| compound | space group | case | method | atomic volume [Å3/atom] | expt. |
|---|---|---|---|---|---|
| HMnO2 | P21/c | -1.5% uniaxial strain along [100] | LDA | 6.8 | unstrained HMnO2 (Pnma): volume = 8.72 Å³/atom (diffraction) |
| GeSi2O6 | C222 | - | PBE+D3(BJ) | 14.7 | - |